DFT results

Compound & Symmetry & Case & Method & Remark & Result & experimental value \\
\hline
B3 aluminium antimonide & - & - & HSE06 & - & calculated lowest direct bandgap 2.268 eV & smallest direct gap = 2.22 eV (300 K, optical) \\
Ba₄BiAsO₈ & Cmmm & - & HSE06 & - & calculated E_gap 2.69 eV & - \\
MgCdSn₂P₄ & I4̄ & - & HSE06 & - & calculated lowest direct bandgap 1.706 eV & - \\
Ag₇Sn & Fm3̄m & +1% (111) biaxial strain & PBEsol & without LO-TO splitting & highest-frequency Γ mode without LO–TO splitting 171 cm-1 & - \\
Fr₂Tl₂I₃Br & Pm & - & PBEsol & - & average distance from Tl to its 6 nearest neighbors 3.462 Å & - \\
HfRuIrTl & F4̄3m & constrained to the HfRuIrAl lattice & r²SCAN+rVV10 & - & density of states within about 0.2 eV of the Fermi energy 0.119 states/eV per atom & - \\
CaSb & P6₃/mmc & - & PBEsol & - & B0 41 GPa & - \\
K₃AlP₂ & Ibam & +0.8% (001) biaxial strain & PBEsol & - & minimum optical phonon frequency ω_min at the Γ point (imaginary modes negative) 63.82 cm-1 & - \\
CdHgS2 & R3m & - & r2SCAN & without LO-TO splitting & highest-frequency Γ mode without LO–TO splitting 290 cm-1 & - \\
Sc₂InAl₂N₅ & I4mm & - & HSE06 & - & mean atomic volume 10.5 Å³/atom & - \\
Ca₄Zn₂Ni₃Ru & Cm & - & LDA & doubtful: it includes the strain energy of another functional's geometry & formation enthalpy -0.19 eV per atom & - \\
Ta3NbAs4O4 & P1 & - & HSE06 & - & mean atomic volume 15.5 Å³/atom & - \\
TiVGe & P6̄2m & - & PBEsol & - & mean atomic volume 14.7 Å³/atom & - \\
WRuCoNi & Pmmm & +3% (001) biaxial strain & r2SCAN & - & largest Ni–ligand distance in the first coordination shell 2.665 Å; relative change in the (001) interplanar spacing -3.007 % & - \\
Cu2CrGaO4 & C2/m & - & HSEsol & - & magnetization M 0.00 Bohr magnetons per atom & - \\
MgV2S6 & C2/m & +1.5% biaxial strain in the (001) plane & SOGGA11-X & - & calculated E_gap 3.21 eV & - \\
Sn₂Ge₄SiC & Fmm2 & [001] axis strained uniaxially by +1.6% & GFN1-xTB (tight binding) & - & minimum optical phonon frequency ω_min at the Γ point (imaginary modes negative) 41.17 cm-1 & - \\
Al₂GeSe & I4̄2d & +3% biaxial (001) strain at constant perpendicular cell length & rSCAN & - & calculated E_gap 1.57 eV & - \\
Z phase (TaCrN) & - & - & HSE06 & - & c33 539.6 GPa; c44 154.1 GPa; isotropic Poisson ratio (VRH) 0.243; polycrystalline longitudinal sound velocity 6.958 km s⁻¹; isotropic aggregate VS 4.055 km s⁻¹; Debye temperature (elastic) 604.1 K & - \\
CsKH₂ & R3m & - & PBEsol+D4 & - & hole eff. mass (directional harmonic avg.) 0.740 m₀; G_Hill 8.62 GPa; VRH Young's modulus 21.16 GPa; c11 23.33 GPa; c12 8.88 GPa & - \\
wurtzite cadmium monosulfide & - & - & r2SCAN & - & mean atomic volume 25.4 Å³/atom & volume = 25.12 Å³/atom (diffraction) \\
BaWF₆ & R3̄m & constrained to the BaPbF₆ lattice & B3LYP & doubtful: a missing or small moment may come from starting with too little spin, or none & calculated lowest direct bandgap 1.805 eV & - \\
In₂Al₃As₅ & I4̄m2 & external pressure of 2 GPa & r²SCANh & - & calculated E_gap 2.08 eV & - \\
LuZn2SbSO5 & P1 & - & HLE17 & - & calculated E_gap 1.98 eV & - \\
VCo₃Si₄ & R3 & - & r2SCAN & - & mean atomic volume 11.3 Å³/atom & - \\
Ba3Sr3SSe3Te2 & Cm & - & r²SCAN+SOC & - & mean atomic volume 35.4 Å³/atom & - \\
KNa₂LaI₆ & R3 & +0.5% (0001) biaxial strain & PBEsol & - & calculated E_gap 3.20 eV & - \\
Ti2Sn & P63/mmc & -1.5% biaxial strain in the (0001) plane & PET-OMat-S (machine-learned potential) & - & strain-induced change in total energy 8.031 meV/atom; mean biaxial stress (tension positive) -4.799 GPa & - \\
LuScB2O6 & R-3 & +0.5% uniaxial strain along [0001] & r2SCAN & - & strain-induced change in total energy 0.117 meV/atom; applied uniaxial stress (σ > 0 for tension) 0.705 GPa & - \\
CsRb₂TeF & P4/mmm & - & SevenNet-l3i5 (machine-learned potential) & without LO-TO splitting & highest-frequency Γ mode without LO–TO splitting 140 cm-1 & - \\
Cu₂ZnGeTe₄ & I4̄ & [100] axis strained uniaxially by +2% & r2SCAN & without LO-TO splitting & highest-frequency Γ mode without LO–TO splitting 212 cm-1 & - \\
CsScS₂ & P6₃/mmc & - & PBEsol & - & formation enthalpy -1.78 eV per atom & - \\